First-principles data

KNb3O8 (Cmcm) | PBEsol | computed band gap: 2.66 eV; vs measured: optical gap = 3.06 eV (solid-state synthesis, photocatalyst powder)
CeCoIn₅ (P4/mmm) | r2SCANh | volume: 23.4 Å³ per atom; vs measured: volume = 22.80 Å³/atom (diffraction)